Computed values

compound	symmetry	system	theory	remark	result	measured
AlMgO4Sc	R3m	+0.5% biaxial strain in the (0001) plane	DFT (PBE)	without LO-TO splitting	highest zone-center phonon 704 cm-1	unstrained AlMgO4Sc (alloy, R-3m): highest zone-centre phonon = 840 cm⁻¹ (polarised Raman scattering)
CNb2Pb	P63/mmc	-	LDA (VWN)	-	density of states within about 0.2 eV of the Fermi level 0.456 states/eV per atom	-
Ge2NbSi2Ti	C2	+1.6% biaxial strain in the (100) plane	DFT (PBE)	-	density of states within about 0.2 eV of the Fermi level 0.317 states/eV per atom; energy relative to the unstrained cell 7.476 meV/atom; mean in-plane stress, positive in tension 4.837 GPa	-
Co3Dy12Mn2Pb	Immm	-	DFT (PBE)	-	formation energy -0.2 eV/atom	-
HfSnO4	Pmc21	on the lattice of HfTiO4	DFT (PBEsol)	doubtful	hole mass (harmonic mean over directions) 5.359 m_e	-
Cs2CrMnF10	Pmc21	-	PBE+U	-	volume 18 Å³/atom	-
As2Cu4LiP	P4/mmm	at 16 GPa	DFT (PBE)	-	computed band gap 0.0 eV	-
InN7Sc6	R-3m	-	SevenNet-0 (machine-learned potential)	-	bulk modulus 174 GPa	-
Ni2PtSn	Fm-3m	-	SevenNet-l3i5 (machine-learned potential)	without LO-TO splitting	highest zone-center phonon 192 cm-1	-
ThCr2Si2-type As2LaNi2	-	-	DFT (PBEsol)	-	volume 17 Å³/atom	-
Bi2InSbTe6	R3m	-	PBE+D3(BJ)	doubtful	density of states within about 0.2 eV of the Fermi level 0.060 states/eV per atom	-
2H-BaMnO3	P63/mmc	+1.5% biaxial strain in the (0001) plane	DFT (PBEsol)	-	strain normal to the (0001) plane -0.270 %	-
Co2RuSi6	Immm	at 2.5 GPa	DFT (PBEsol)	-	volume 13 Å³/atom	-
InGaPSb	R3m	-	revTPSS	-	density of states within about 0.2 eV of the Fermi level 0.149 states/eV per atom	-
BiLiO2	P4mm	-	PBE+D3(BJ)	doubtful: the cell is unstable against strain in DFT	elastic constant C11 114.7 GPa; elastic constant C12 124.0 GPa; elastic constant C13 13.39 GPa; elastic constant C33 50.66 GPa; elastic constant C44 7.60 GPa	-
HfO4Si	C2	-	DFT (PBE)	-	density 3.685 g/cm³; mean distance to the nearest neighbour 1.755 Å; lattice constant a 9.238 Å; lattice constant b 5.366 Å; lattice constant c 9.842 Å; β of the conventional cell 91.72 °	HfO4Si (zircon type (hafnon), I41/amd): density = 6.97 g/cm³ (synthetic)
Co2NiRuSi8	R3m	-3% uniaxial strain along [0001]	GFN1-xTB (tight binding)	-	energy relative to the unstrained cell 4.198 meV/atom; uniaxial stress, positive in tension -3.071 GPa	-
alpha-B3BiO6	-	+2.25% biaxial strain in the (100) plane, other dimensions held	DFT (PBE)	-	electron effective mass 0.97 m_e	-
Ge2N4Si	Cc	-3% biaxial strain in the (010) plane	DFT (PBE)	doubtful	hole mass (harmonic mean over directions) 1.213 m_e	-
LiCr4Mn3O12	Im-3	-	PBE+U	-	volume 10 Å³/atom	-
HfTiC2	Pmmn	-	DFT (PBEsol)	-	density 9.357 g/cm³; mean distance to the nearest neighbour 2.194 Å; lattice constant a 3.153 Å; lattice constant b 4.476 Å; lattice constant c 6.296 Å; mean distance from the C site to its 9 nearest neighbours 2.518 Å	-
AsBeLi	P4/nmm	+2% uniaxial strain along [100]	DFT (PBEsol)	-	computed band gap 0.8 eV	-
double perovskite BiCs2I6Na	-	-	HSE06@PBE	-	computed band gap 3.0 eV	-
CrCo2NiB4	Pm	-	DFT (PBEsol)	-	density 7.245 g/cm³; mean distance to the nearest neighbour 1.955 Å; lattice constant a 3.980 Å; lattice constant b 2.979 Å; lattice constant c 5.255 Å; β of the conventional cell 91.49 °	-